DFT results

[r2SCAN+D4] half-Heusler HfNiSn in F-43m: theoretical bandgap energy = 0.51 eV; vs measured: band gap 0.49 eV (roughly, above 200 K, from the activation of conduction, on a single crystal)
[r²SCAN] Pb7Bi4Se13 in C2/m: ΔHf = -0.57 eV/atom